First-principles data

ordered NiGe0.5Si0.5 in Pmm2, No. 25, (001) plane strained biaxially by +2%; DFT (PBEsol); lattice constant a 3.224 Å; lattice constant b 3.277 Å; lattice constant c 4.689 Å; density 7.310 g/cm³; mean distance to the nearest neighbour 2.314 Å; shortest distance from Ni to its first shell of neighbours 2.290 Å
Zr2CN in C2/m, No. 12; DFT-LDA; lattice constant a 12.20 Å; lattice constant b 3.207 Å; lattice constant c 7.767 Å; density 7.161 g/cm³; mean distance to the nearest neighbour 2.269 Å; β of the conventional cell 107.4 °
Sc4N3F3 in C2, No. 5, uniaxial [100] strain of -2%; DFT (PBEsol); lattice constant a 9.932 Å; lattice constant b 5.194 Å; lattice constant c 5.674 Å; density 3.661 g/cm³; mean distance to the nearest neighbour 2.055 Å; shortest distance from N to its first shell of neighbours 2.005 Å
YZnPO in R-3m, No. 166, (10-10) plane strained biaxially by +0.8%; DFT (PBEsol); lattice constant a 3.841 Å; lattice constant c 30.23 Å; density 5.158 g/cm³; mean distance to the nearest neighbour 2.299 Å; shortest distance from Y to its first shell of neighbours 2.246 Å; longest distance from Y to its first shell of neighbours 2.297 Å; vs experiment: unstrained YZnPO (R-3m): a = 3.883 Å
α-tantalum, at p = 6 GPa; DFT (PBEsol); lattice constant a 3.253 Å; density 17.46 g/cm³; mean distance to the nearest neighbour 2.817 Å; shortest distance from Ta to its first shell of neighbours 2.817 Å; longest distance from Ta to its first shell of neighbours 2.817 Å; change in volume -2.749 %; vs experiment: Ta (bcc, Im-3m) at ambient pressure: a = 3.29 Å (298 K), density 16.65 g/cm³
α-CsCl in Pm-3m, at 1.5 GPa; DFT (PBEsol); lattice constant a 3.981 Å; density 4.432 g/cm³; mean distance to the nearest neighbour 3.447 Å; shortest distance from Cl to its first shell of neighbours 3.447 Å; longest distance from Cl to its first shell of neighbours 3.447 Å; change in volume -6.528 %; vs experiment: CsCl (CsCl type, Pm-3m) at ambient pressure: a = 4.11 Å (298 K); CsCl (cubic, Pm-3m) at ambient pressure: density 3.97 g/cm³
V6CoNi6 in R-3m, No. 166; DFT (PBE); lattice constant a 4.654 Å; lattice constant c 24.92 Å
K2MnNiO3 in P212121, No. 19; PBE+U; lattice constant a 6.489 Å; lattice constant b 6.559 Å; lattice constant c 10.63 Å
NiPdGeSi in Pm, +1% biaxial strain in the (100) plane; DFT (PBEsol); lattice constant a 5.400 Å; lattice constant b 3.487 Å; lattice constant c 5.975 Å; density 7.848 g/cm³; mean distance to the nearest neighbour 2.378 Å; shortest distance from Ni to its first shell of neighbours 2.391 Å
GeSiCSn in R3m, No. 160; rev-vdW-DF2; lattice constant a 3.344 Å; lattice constant c 45.32 Å; density 5.254 g/cm³; mean distance to the nearest neighbour 2.189 Å
ordered MoS1.5Te0.5 in Imm2, No. 44, uniaxial [100] strain of -0.8%; PBE+D3(BJ); lattice constant a 3.203 Å; lattice constant b 25.69 Å; lattice constant c 5.562 Å; density 6.033 g/cm³; mean distance to the nearest neighbour 2.450 Å; shortest distance from S to its first shell of neighbours 2.386 Å
PdNi3Ge4 in Pm, No. 6, (010) plane strained biaxially by -0.8%; DFT (PBEsol); lattice constant a 5.415 Å; lattice constant b 3.486 Å; lattice constant c 5.820 Å; density 8.664 g/cm³; mean distance to the nearest neighbour 2.359 Å; shortest distance from Ni to its first shell of neighbours 2.295 Å
Zr5CAs4 in R-3m, at 6 GPa; DFT (PBEsol); lattice constant a 3.607 Å; lattice constant c 46.68 Å; density 7.272 g/cm³; mean distance to the nearest neighbour 2.566 Å; mean distance from the As site to its 6 nearest neighbours 2.658 Å
ordered InP0.5As0.25Sb0.25 in P-42m, No. 111; r2SCAN meta-GGA; lattice constant a 6.115 Å; lattice constant c 6.128 Å; density 5.203 g/cm³; mean distance to the nearest neighbour 2.623 Å
ordered Ta0.5Nb0.5MoAl6 in Pmmm, No. 47; r2SCAN meta-GGA; lattice constant a 3.791 Å; lattice constant b 7.660 Å; lattice constant c 8.412 Å; density 5.368 g/cm³; mean distance to the nearest neighbour 2.684 Å; shortest distance from Mo to its first shell of neighbours 2.632 Å
FePd (iron palladium) in Pm-3m, No. 221, at p = 1.5 GPa; DFT (PBEsol) (remark: not the ground state); lattice constant a 2.992 Å; density 10.06 g/cm³; mean distance to the nearest neighbour 2.591 Å; shortest distance from Pd to another atom 2.591 Å